DFT results

Crystal & Space group & Theory & Bulk modulus B_0 [GPa] & expt. \\
\hline
MnIr2Ga4 & R-3m & DFT-r2SCAN & 164 & - \\
CuTiSe2 & Cm & DFT-r2SCAN & 81 & - \\
GaIr2Mn & #166 & DFT-r2SCAN & 219 & - \\
HfNbMn4 & P63mc & DFT-r2SCAN & 90 & - \\
pyrite-type As2Pd & - & DFT-r2SCAN & 122 & - \\
Cd2CoO4 & #227 & r2SCAN+U & 153 & - \\
IrMn2Pd2Y & #47 & DFT-r2SCAN & 136 & - \\
SrNi5P3 & Cmcm & DFT-r2SCAN & 155 & - \\
ordered Ba0.75Sr0.25LaV2O6 & #123 & DFT-r2SCAN & 184 & - \\
TaWC2 & P63/mmc & DFT-r2SCAN & 363 & - \\
Pd6SnGeSb & P-6 & DFT-r2SCAN & 148 & - \\
AlCo8 & #139 & DFT-r2SCAN & 197 & - \\
Cd3CuO4 & #6 & r2SCAN+U & 88 & - \\
Mn4NbP5 & #187 & DFT-r2SCAN & 97 & - \\
CrIS & #59 & r2SCAN+rVV10 & 31 & - \\
CuO3Si & #36 & r2SCAN+U & 41 & - \\
Co2GeV & #225 & DFT-r2SCAN & 222 & - \\
RaFe2O3(OH)2·9H2O & P-1 & r2SCAN+U+rVV10 & 29 & - \\
Mn2Si2Sm & #139 & DFT-r2SCAN & 94 & - \\
BaFe2O4 & #88 & DFT-r2SCAN & 112 & - \\
FeMo2Ru2Si & #187 & DFT-r2SCAN & 233 & - \\
H2Pd3 & #164 & DFT-r2SCAN & 165 & - \\
CaCu2F8Pb & #124 & r2SCAN+U & 82 & - \\
AuBaP & #194 & r2SCAN+rVV10 & 67 & - \\
CrO4Os & #18 & DFT-r2SCAN & 232 & - \\
rhombohedral BaCN2 & - & r2SCAN+rVV10 & 41 & BaCN2 (tetragonal, I4/mcm): bulk modulus = 69 GPa (powder, 300 K, high-pressure synchrotron X-ray diffraction in diamond anvil cell) \\
Sc2Ir5AlB2 & P4/mbm & DFT-r2SCAN & 249 & - \\
Mg3MoN4 & #187 & DFT-r2SCAN & 200 & - \\
COsRe4 & #25 & DFT-r2SCAN & 411 & - \\
Mn2O4Si & #70 & DFT-r2SCAN & 133 & Mn2O4Si (Pnma): bulk modulus = 128.8 GPa (ultrasonic resonance) \\
AlB4Mn3 & #47 & DFT-r2SCAN & 151 & - \\
Cd2Na6O8 & #187 & r2SCAN+rVV10 & 70 & - \\